DFT results

- monoclinic lithium strontium rhenium nitride LiSr2ReN4 (space group P21/m): r2SCAN+rVV10 volume 14.7 A^3/atom
- Bi2Mg4O9 (space group P-3c1), interstitial B: r2SCAN relaxation volume of one B interstitial 16.7 Å^3, change in total magnetization of the cell upon insertion of one B atom 1 Bohr magnetons
- CrB-type HfPt: r2SCAN modulus of rigidity 62 GPa, Young modulus 169 GPa
- Sc5SiS4 (space group I4/m), interstitial F: r2SCAN single-atom fluorine binding energy in the host 2.87 eV, relaxation volume of one F interstitial 13.3 Å^3, change in total magnetization of the cell upon insertion of one F atom 0.00 Bohr magnetons
- orthorhombic magnesium vanadium oxide MgVO3 (space group Cmcm): HSE06 (remark: the magnetic order is undecided) magnetization M 0.00 μB/atom
- monoclinic Li4Ca3Si2N6 (space group C2/m): r2SCAN volume 11.1 A^3/atom
- SrPdIn2 (space group Cmcm), (170) surface: r2SCAN workfunction 3.11 eV
- trigonal Cu12(CO4)(PO4)3 (space group P3m1): r2SCAN (remark: the magnetic order is undecided) site magnetic moment (max.) 0.13 Bohr magnetons, magnetic polarization J 0.03 T, absolute value of the spin polarization at EF 74 %
- tetragonal Cu3PSe4 (space group I-42m): r2SCAN volume 20.4 A^3/atom; vs experiment: Cu3PSe4 (Pmn21): volume = 20.45 Å³/atom (diffraction)
- Y4SnN3 (space group P63/mmc), (0001) surface: RPBE H adsorption energy (RPBE) -1.28 eV
- delafossite LuAgO2: HISS calculated bandgap energy Eg from HISS 4.21 eV, calculated HISS minimum direct gap minus fundamental gap 0.66 eV
- rhombohedral CdAlSbTe (space group R3m): G0W0 from r2SCAN (with r2SCAN's spin-orbit coupling added) lowest direct bandgap relative to the fundamental bandgap (one-shot GW with spin-orbit interaction) 0.00 eV
- CuGaSiSe4 (space group I-4): the study of doping limits (r2SCAN+rVV10, against HSE06's band edges) p-type pinning energy relative to the VBM 0.18 eV, n-type pinning energy below the CBM 1.17 eV
- zinc blende GaBi: RPBE (remark: on (110)) RPBE electric double-layer capacitance 12.1 μF/cm², PZC (RPBE) -0.75 V
- Y12Bi3PO28 (space group C2/m), (30-1) surface: r2SCAN surface energy per unit area 0.88 J m⁻²
- trigonal Zr36Al intermetallic (space group P-3m1), non-spin-polarized: r2SCAN volume 23.5 A^3/atom
- (001)-oriented tetragonal ruthenium aluminum germanide Ru4AlGe3 surface (space group P4/mmm): r2SCAN workfunction 4.60 eV
- orthorhombic Er2Mg3In3 intermetallic (space group Pmmm): r2SCAN+rVV10 bulk modulus 59 GPa
- cubic Nb3Sb2Te5 (space group I-43m): HSE06 calculated direct gap Eg^dir 1.50 eV, calculated energy gap including spin-orbit interaction 1.17 eV
- rhombohedral ordered MgTe0.5Se0.5 (space group R3m), Mn_i: r2SCAN+rVV10 relaxation volume of one Mn interstitial 8.2 Å^3, change in total magnetization of the cell upon insertion of one Mn atom 3.52 Bohr magnetons
- (211)-oriented cubic perovskite BaMoO3 surface: r2SCAN+rVV10 workfunction 3.35 eV
- orthorhombic calcium gallium oxide Ca2Ga2O5 (space group Ima2): r2SCAN density ρ 4.58 g/cm^3, atomization energy per atom 5.30 eV/atom
- monoclinic RbTaO3 (space group C2/m): HSE06 volume 16.7 A^3/atom; vs experiment: volume = 16.53 Å³/atom (diffraction)
- (110)-oriented β-CuB4O7 surface: r2SCAN+U surface energy per unit area 0.42 J m⁻²
- tetragonal potassium magnesium tin sulfide K2MgSnS4 (space group I-4): HSE06 calculated direct gap Eg^dir 3.58 eV
- (20-1)-oriented monoclinic tungsten arsenide WAs2 surface (space group C2/m): r2SCAN Ead of H using r²SCAN -0.18 eV, Ead of N using r²SCAN 0.30 eV, E_ads(H) − E_ads(N) (r2SCAN) -0.479 eV
- tetragonal strontium rhodium germanide SrRh4Ge6 (space group I-42m): r2SCAN density ρ 7.89 g/cm^3, ΔE vs. competing phases 35 meV per atom, atomization energy per atom 4.81 eV/atom, Fermi-level density of states 0.20 per eV per atom
- trigonal Hf2(CN2)N2 (space group P-3m1), Bi_Hf: the study of a defect (r2SCAN, along one configuration coordinate) defect emission linewidth (FWHM) at T = 300 K 0.50 eV, Huang–Rhys parameter S of the defect center 11.7
- monoclinic SrAl2O4: G0W0 with the Bethe-Salpeter equation (from r2SCAN) calculated G0W0+BSE optical gap 6.57 eV, energy of the lowest-lying direct excitonic state at the G₀W₀+BSE level 6.65 eV, calculated exciton binding energy included in the optical gap 0.76 eV; vs experiment: band gap = 6.5 eV
- (100)-oriented cubic K2Sn2O3 surface: r2SCAN+rVV10 surface energy per unit area 0.69 J m⁻²
- La4Sn2O (space group I4/mmm): r2SCAN volume 30.1 A^3/atom
- (110)-oriented tetragonal niobium telluride Nb5Te4 surface (space group I4/m): RPBE H adsorption energy (RPBE) 0.07 eV